According to GFN1-xTB (tight binding), Si7C6Ge [Cm] (at 2 GPa) has an electronic DOS in a window of about ±0.4 eV centered on the Fermi energy of 0.122 states/eV per atom.

According to PBE, MnFe2CoNi8 [Pmm2] (+2.4% uniaxial strain along [010]) has an electronic DOS in a window of about ±0.4 eV centered on the Fermi energy of 0.846 states/eV per atom, a spin polarization near the Fermi level of -37.87 %, a max. atomic spin moment m$_s$ of 3.300 μB, a strain energy per atom of 3.497 meV atom⁻¹ and a stress along the uniaxial loading direction (positive for tension) of 4.280 GPa.

Experiment gives ZrFe6Ge6 (P6/mmm) an ordered moment of 1.96 μB (for Fe, 2 K, powder neutron diffraction). According to optB88-vdW, ZrFe6Ge6 [P6/mmm] has an electronic DOS in a window of about ±0.4 eV centered on the Fermi energy of 0.922 states/eV per atom, a spin polarization near the Fermi level of -23.09 % and a max. atomic spin moment m$_s$ of 1.837 μB.

At the PBEsol level, monoclinic Ti$_3$PtSi$_4$ [P2$_1$/m, No. 11] (+1.2% [100] uniaxial strain) shows an electronic DOS in a window of about ±0.4 eV centered on the Fermi energy of 0.518 states/eV per atom.

According to LDA, trigonal NbMoS$_3$Se [P3m1, No. 156] has an electronic DOS in a window of about ±0.4 eV centered on the Fermi energy of 0.364 states/eV per atom.

According to r2SCAN+D3(BJ), monoclinic ordered TaW$_{0.5}$Mo$_{0.5}$S$_4$ [Cm, No. 8] (+0.8% (001) biaxial strain) has an electronic DOS in a window of about ±0.4 eV centered on the Fermi energy of 0.369 states/eV per atom, a strain energy per atom of 0.954 meV atom⁻¹ and a mean in-plane normal stress in the tension-positive convention of 1.024 GPa.

At the revPBE level, Bi3Fe3S8 [R-3m] shows an electronic DOS in a window of about ±0.4 eV centered on the Fermi energy of 0.655 states/eV per atom, a spin polarization near the Fermi level of -60.14 % and a max. atomic spin moment m$_s$ of 3.458 μB.

According to PBE, trigonal Mg$_2$CdCu$_3$O$_6$ [P3m1, No. 156] (remark: doubtful) has an electronic DOS in a window of about ±0.4 eV centered on the Fermi energy of 0.464 states/eV per atom and a spin polarization near the Fermi level of -53.27 %.

According to WC, orthorhombic NbSn$_2$ [Fddd, No. 70] (+1% strain along the [010] axis, no transverse cell relaxation) has an electronic DOS in a window of about ±0.4 eV centered on the Fermi energy of 0.519 states/eV per atom.

At the AM05 level, Fe9CoPd2 [P4/mmm] shows an electronic DOS in a window of about ±0.4 eV centered on the Fermi energy of 0.806 states/eV per atom, a spin polarization near the Fermi level of -47.65 % and a max. atomic spin moment m$_s$ of 2.851 μB.

At the r²SCAN level, monoclinic WMo$_5$N$_6$ [C2/m, No. 12] (+2% [010] uniaxial strain) shows an electronic DOS in a window of about ±0.4 eV centered on the Fermi energy of 0.450 states/eV per atom.

At the optB88-vdW level, orthorhombic PbSnCl$_6$ [Pmma, No. 51] (remark: doubtful) shows an electronic DOS in a window of about ±0.4 eV centered on the Fermi energy of 0.623 states/eV per atom.

At the LDA level, monoclinic ordered Zr$_{0.5}$Ti$_{0.5}$N [P2/m, No. 10] (+2.4% strain along the [001] axis, no transverse cell relaxation) shows an electronic DOS in a window of about ±0.4 eV centered on the Fermi energy of 0.382 states/eV per atom.

According to r2SCAN+rVV10, PtSe2 [Pa-3] has an electronic DOS in a window of about ±0.4 eV centered on the Fermi energy of 0.596 states/eV per atom.

According to PBE, rhombohedral Pd$_3$Ni$_4$ [R$\bar{3}$m, No. 166] (without spin polarization) (remark: doubtful) has an electronic DOS in a window of about ±0.4 eV centered on the Fermi energy of 1.954 states/eV per atom.

At the rVV10 level, orthorhombic Sn [Immm, No. 71] shows an electronic DOS in a window of about ±0.4 eV centered on the Fermi energy of 0.581 states/eV per atom and an energy relative to the β-Sn phase of 21.05 meV atom⁻¹.

At the rev-vdW-DF2 level, Pb6C5Ge [P3m1] shows an electronic DOS in a window of about ±0.4 eV centered on the Fermi energy of 0.256 states/eV per atom.

According to PW91, rhombohedral FeCo$_3$S$_8$ [R$\bar{3}$, No. 148] has an electronic DOS in a window of about ±0.4 eV centered on the Fermi energy of 0.433 states/eV per atom, a spin polarization near the Fermi level of 60.31 % and a max. atomic spin moment m$_s$ of 0.840 μB.

At the LDA level, TaNbAl6 [C2/m] (C2/m order with 50% unlike pairs) shows an electronic DOS in a window of about ±0.4 eV centered on the Fermi energy of 0.166 states/eV per atom.

At the PBEsol level, orthorhombic Co$_3$NiSi$_8$ [Pmmm, No. 47] (+1.5% [100] uniaxial strain) shows an electronic DOS in a window of about ±0.4 eV centered on the Fermi energy of 0.279 states/eV per atom.

According to PBEsol, WTaS4 [P2/m] has an electronic DOS in a window of about ±0.4 eV centered on the Fermi energy of 0.434 states/eV per atom.

At the r²SCAN level, HfNbGe2O8 [I-4m2] (remark: doubtful) shows an electronic DOS in a window of about ±0.4 eV centered on the Fermi energy of 0.272 states/eV per atom.

At the MS2 level, orthorhombic ordered Ga$_{1.5}$Al$_{1.5}$N$_2$As [Pmm2, No. 25] shows an electronic DOS in a window of about ±0.4 eV centered on the Fermi energy of 0.103 states/eV per atom.

According to r²SCAN, orthorhombic Ti$_3$NbSi$_8$ [Amm2, No. 38] has an electronic DOS in a window of about ±0.4 eV centered on the Fermi energy of 0.311 states/eV per atom.